Computed values

With GGA-PBEsol, we obtain for Al6FeMo (C2/m) ((100) in-plane biaxial strain of -2.4%) a lattice constant a of 8.966 Å, a lattice constant b of 3.543 Å, a lattice constant c of 7.605 Å, a density of 4.762 g/cm³, a mean distance to the nearest neighbour of 2.577 Å and a shortest distance from Mo to its first shell of neighbours of 2.677 Å.

Calculations on Pd (palladium) (Fm-3m) with GGA-PBEsol yield a lattice constant a of 3.873 Å, a density of 12.17 g/cm³ and a mean distance to the nearest neighbour of 2.738 Å. In the lab, it shows a = 3.89 Å (fcc, 298 K) and a density of 12 g/cm³ (at STP).

Calculations on CoNiAu2Sn4 (C2/m) (-3% biaxial strain in the (001) plane) with r²SCAN yield a lattice constant a of 12.36 Å, a lattice constant b of 3.997 Å, a lattice constant c of 7.310 Å, a density of 10.78 g/cm³, a mean distance to the nearest neighbour of 2.573 Å and a shortest distance from Co to its first shell of neighbours of 2.562 Å.

With PBE+D3(BJ), we obtain for ZrPCl (P3m1) ((0001) in-plane biaxial strain of +1.6%) a lattice constant a of 3.720 Å, a lattice constant c of 5.878 Å, a density of 3.715 g/cm³, a mean distance to the nearest neighbour of 2.587 Å, a shortest distance from Zr to its first shell of neighbours of 2.515 Å and a longest distance from Zr to its first shell of neighbours of 2.731 Å.

With GGA-PBEsol, we obtain for ordered Mo0.75W0.25O2 (Immm) (at p = 20 GPa) a lattice constant a of 5.281 Å, a lattice constant b of 6.825 Å, a lattice constant c of 6.834 Å, a density of 8.085 g/cm³, a mean distance to the nearest neighbour of 1.924 Å and a mean distance from the Mo site to its 6 nearest neighbours of 1.974 Å.

Calculations on SnMo2TiS8 (C2/m) with r²SCAN yield a lattice constant a of 11.79 Å, a lattice constant b of 6.646 Å, a lattice constant c of 7.399 Å, a density of 4.140 g/cm³, a mean distance to the nearest neighbour of 2.431 Å and a β of the conventional cell of 121.7 °.

With GGA-PBE, we obtain for MgSeO4 (magnesium selenate) (Cmcm) a lattice constant a of 5.500 Å, a lattice constant b of 8.342 Å, a lattice constant c of 6.675 Å, a density of 3.628 g/cm³, a mean distance to the nearest neighbour of 1.729 Å and a shortest distance from Mg to its first shell of neighbours of 2.043 Å.

With r2SCAN+rVV10, we obtain for CdSn2ZnO4 (P4mm) (at 2 GPa) a lattice constant a of 3.882 Å, a lattice constant c of 7.612 Å, a density of 6.938 g/cm³, a mean distance to the nearest neighbour of 2.124 Å and a mean distance from the Cd site to its 4 nearest neighbours of 2.208 Å.

Calculations on ordered Ga0.75Al0.25As (R3m) with GGA-PBEsol yield a lattice constant a of 4.005 Å, a lattice constant c of 39.23 Å, a density of 4.898 g/cm³, a mean distance to the nearest neighbour of 2.451 Å, a shortest distance from Ga to its first shell of neighbours of 2.449 Å and a longest distance from Ga to its first shell of neighbours of 2.455 Å.

With r²SCAN, we obtain for hcp iridium ((0001) in-plane biaxial strain of -2%) a lattice constant a of 2.681 Å, a lattice constant c of 4.509 Å, a density of 22.75 g/cm³, a mean distance to the nearest neighbour of 2.681 Å, a shortest distance from Ir to its first shell of neighbours of 2.681 Å and a longest distance from Ir to its first shell of neighbours of 2.735 Å. Experiment gives unstrained Ir (fcc, Fm-3m) a density of 22.4 g/cm³ (293 K).

With GGA-PBE, we obtain for In5P2As2Sb (Imm2) ((001) in-plane biaxial strain of +3%) a lattice constant a of 4.504 Å, a lattice constant b of 22.57 Å, a lattice constant c of 5.964 Å, a density of 4.971 g/cm³, a mean distance to the nearest neighbour of 2.659 Å and a shortest distance from P to its first shell of neighbours of 2.603 Å.

Calculations on ordered Zr0.5Ti0.5O2 (P21/m) with GGA-PBE yield a lattice constant a of 5.369 Å, a lattice constant b of 3.460 Å, a lattice constant c of 7.413 Å, a density of 5.027 g/cm³, a mean distance to the nearest neighbour of 1.977 Å and a β of the conventional cell of 103.0 °. When Zr0.5Ti0.5O2 (orthorhombic, Pbcn) is measured, the density is 5.15 g/cm³ (theoretical density from unit cell).

Calculations on GeSiN2O (P21) (-1.2% biaxial strain in the (001) plane) with GGA-PBEsol yield a lattice constant a of 5.307 Å, a lattice constant b of 4.929 Å, a lattice constant c of 5.410 Å, a density of 3.791 g/cm³, a mean distance to the nearest neighbour of 1.695 Å and a shortest distance from Ge to its first shell of neighbours of 1.761 Å.

Calculations on W3Mo5N8 (C2/m) with r²SCAN yield a lattice constant a of 12.45 Å, a lattice constant b of 2.845 Å, a lattice constant c of 9.872 Å, a density of 11.84 g/cm³, a mean distance to the nearest neighbour of 2.155 Å and a β of the conventional cell of 113.5 °.

Calculations on LaOBiS2 (P4/nmm) (ε_[110] = -0.75%, uniaxial) with PBE+D3(BJ) yield a lattice constant a of 4.007 Å, a lattice constant c of 13.96 Å, a density of 6.340 g/cm³, a mean distance to the nearest neighbour of 2.516 Å, a shortest distance from S to its first shell of neighbours of 2.502 Å and a longest distance from S to its first shell of neighbours of 2.863 Å. In experiments on unstrained LaOBiS2 (tetragonal layered, CeOBiS2 type, P4/nmm), a = 4.065, c = 13.861 Å (300 K, synchrotron powder XRD).

With GGA-PBE, we obtain for T′-La-438 a lattice constant a of 3.969 Å, a lattice constant c of 26.32 Å, a density of 6.885 g/cm³, a mean distance to the nearest neighbour of 2.159 Å, a shortest distance from La to its first shell of neighbours of 2.364 Å and a longest distance from La to its first shell of neighbours of 2.639 Å. As measured, it has a = 3.971, c = 26.106 Å (diffraction).

Calculations on Al8NiCoRh2Ru4 (Cmmm) with GGA-PBEsol yield a lattice constant a of 5.898 Å, a lattice constant b of 11.72 Å, a lattice constant c of 5.925 Å, a density of 7.650 g/cm³ and a mean distance to the nearest neighbour of 2.530 Å.

Calculations on TaNbCo6 (P-6m2) (+3.6% uniaxial strain along [1-100]) with GGA-PBEsol yield a lattice constant a of 5.222 Å, a lattice constant c of 4.062 Å, a density of 11.13 g/cm³, a mean distance to the nearest neighbour of 2.447 Å, a shortest distance from Nb to its first shell of neighbours of 2.524 Å and a longest distance from Nb to its first shell of neighbours of 2.620 Å.

Calculations on AlIn2PSb2 (P3m1) (at p = 2 GPa) with GGA-PBEsol yield a lattice constant a of 4.324 Å, a lattice constant c of 10.58 Å, a density of 5.149 g/cm³, a mean distance to the nearest neighbour of 2.563 Å and a mean distance from the P site to its 4 nearest neighbours of 2.536 Å.

With LDA, we obtain for NbScSr2O6 (Amm2) a lattice constant a of 8.001 Å, a lattice constant b of 5.664 Å, a lattice constant c of 5.687 Å, a density of 5.272 g/cm³ and a mean distance to the nearest neighbour of 2.082 Å.

With r²SCAN, we obtain for ordered GaP0.375As0.625 (P2) (ε_[100] = -1.5%, uniaxial) a lattice constant a of 7.780 Å, a lattice constant b of 5.617 Å, a lattice constant c of 8.800 Å, a density of 4.933 g/cm³, a mean distance to the nearest neighbour of 2.387 Å and a shortest distance from P to its first shell of neighbours of 2.358 Å.

With GGA-PBEsol, we obtain for Gd2TiN3 (Immm) (+1% biaxial strain in the (100) plane) a lattice constant a of 3.241 Å, a lattice constant b of 4.764 Å, a lattice constant c of 10.10 Å, a density of 8.615 g/cm³, a mean distance to the nearest neighbour of 2.257 Å and a shortest distance from Ti to its first shell of neighbours of 2.181 Å.

With r²SCAN, we obtain for PdPtSi2 (Pmn21) (at p = 3 GPa) a lattice constant a of 3.520 Å, a lattice constant b of 5.568 Å, a lattice constant c of 6.002 Å, a density of 10.10 g/cm³, a mean distance to the nearest neighbour of 2.422 Å and a shortest distance from Pd to its first shell of neighbours of 2.412 Å.

With GGA-PBE, we obtain for V2TaNbO8 (Pm) a lattice constant a of 4.726 Å, a lattice constant b of 3.035 Å, a lattice constant c of 9.473 Å, a density of 6.156 g/cm³, a mean distance to the nearest neighbour of 1.930 Å and a β of the conventional cell of 90.48 °.

Calculations on WTaN2 (Imm2) with GGA-PBE yield a lattice constant a of 2.924 Å, a lattice constant b of 5.777 Å, a lattice constant c of 5.041 Å, a density of 15.32 g/cm³ and a mean distance to the nearest neighbour of 2.207 Å.

With GGA-PBEsol, we obtain for Nb2HfCN2 (Immm) a lattice constant a of 3.151 Å, a lattice constant b of 4.462 Å, a lattice constant c of 9.389 Å, a density of 10.17 g/cm³ and a mean distance to the nearest neighbour of 2.194 Å.

Calculations on MgPbLi2P2O8 (P-3) (ε_[11-20] = -0.8%, uniaxial) with GGA-PBE yield a lattice constant a of 5.057 Å, a lattice constant c of 7.079 Å, a density of 4.635 g/cm³, a mean distance to the nearest neighbour of 1.744 Å, a shortest distance from Mg to its first shell of neighbours of 2.109 Å and a longest distance from Mg to its first shell of neighbours of 2.127 Å.

With GGA-PBEsol, we obtain for MgBa2Cl4I2 (I4/mmm) (at p = 2 GPa) a lattice constant a of 7.678 Å, a lattice constant c of 10.25 Å, a density of 3.819 g/cm³, a mean distance to the nearest neighbour of 2.631 Å, a shortest distance from Mg to its first shell of neighbours of 2.335 Å and a longest distance from Mg to its first shell of neighbours of 2.335 Å.

Calculations on SnLi4CO6 (C2) (at p = 16 GPa) with r²SCAN yield a lattice constant a of 9.136 Å, a lattice constant b of 5.253 Å, a lattice constant c of 5.352 Å, a density of 3.951 g/cm³ and a mean distance to the nearest neighbour of 1.635 Å.

Calculations on ordered W0.5Mo0.5Se2 (Cc) with rev-vdW-DF2 yield a lattice constant a of 13.57 Å, a lattice constant b of 6.614 Å, a lattice constant c of 5.728 Å, a density of 8.019 g/cm³, a mean distance to the nearest neighbour of 2.541 Å and a β of the conventional cell of 106.3 °.

With r²SCAN, we obtain for Sr2RbCsCl6 (Amm2) a lattice constant a of 10.82 Å, a lattice constant b of 4.328 Å, a lattice constant c of 14.21 Å, a density of 3.026 g/cm³, a mean distance to the nearest neighbour of 2.984 Å and a shortest distance from Sr to its first shell of neighbours of 2.853 Å.

With PBE+D3(BJ), we obtain for InTe (indium(II) telluride) (C2/m) ((001) in-plane biaxial strain of +1.5%) a lattice constant a of 12.57 Å, a lattice constant b of 4.523 Å, a lattice constant c of 4.599 Å, a density of 6.576 g/cm³, a mean distance to the nearest neighbour of 2.899 Å and a shortest distance from Te to its first shell of neighbours of 2.914 Å. In experiments on unstrained InTe (I4/mcm), the density is 6.29 g/cm³ (298 K).